{"compound": "filled skutterudite PrFe4P12", "method": "HSEsol", "formation energy from the elements [eV/atom]": -0.52}
{"compound": "tetragonal Fe2As", "space_group": "P4/nmm, tetragonal", "method": "B3LYP", "formation energy from the elements [eV/atom]": 0.00}
{"compound": "monoclinic Ga2S3", "space_group": "Cc", "method": "rev-vdW-DF2", "formation energy from the elements [eV/atom]": -0.70, "lab value": "formation enthalpy -516.3 kJ/mol (298 K)"}
{"compound": "hawleyite (CdS)", "method": "BLYP", "formation energy from the elements [eV/atom]": -0.71, "lab value": "formation enthalpy -147.6 kJ/mol (powder, 298 K, oxide melt drop solution calorimetry)"}
{"compound": "monoclinic Tl2Hg3S4", "space_group": "C2/c, monoclinic", "method": "r2SCAN+rVV10, corrected for spin-orbit coupling", "formation energy from the elements [eV/atom]": -0.29}
{"compound": "cubic Tl3TaS4", "space_group": "I-43m, cubic", "method": "rev-vdW-DF2", "formation energy from the elements [eV/atom]": -0.71}
{"compound": "trigonal PtSe2", "space_group": "P-3m1, trigonal", "method": "rVV10", "formation energy from the elements [eV/atom]": -0.35}
{"compound": "C15 YIr2", "method": "PBEsol", "formation energy from the elements [eV/atom]": -0.79, "lab value": "formation enthalpy -178.2 kJ/mol (powder, direct synthesis calorimetry at 1473 K)"}
{"compound": "monoclinic Cu2SnS3", "space_group": "Cc, monoclinic", "method": "r2SCAN+rVV10, corrected for spin-orbit coupling", "formation energy from the elements [eV/atom]": -0.42, "lab value": "formation enthalpy -264 kJ/mol, or -0.456 eV per atom (from its formation enthalpy from sulphides)"}
{"compound": "rutile OsO2", "method": "PET-MAD (a learned potential that was trained on r2SCAN), at its own relaxed structure and not DFT's", "formation energy from the elements [eV/atom]": -1.06, "lab value": "formation enthalpy -295 kJ/mol (tetragonal, 298 K)"}
{"compound": "ErPt3", "space_group": "Pm-3m", "method": "PBE+D3", "formation energy from the elements [eV/atom]": -1.06, "lab value": "formation enthalpy -374.4 kJ/mol (powder, direct synthesis calorimetry)"}
{"compound": "titanite-type CaSi2O5", "space_group": "C2/c", "method": "r2SCAN+D4", "formation energy from the elements [eV/atom]": -3.17, "lab value": "CaSi2O5 (P-1): formation enthalpy -2483 kJ/mol (by high-temperature oxide melt calorimetry)"}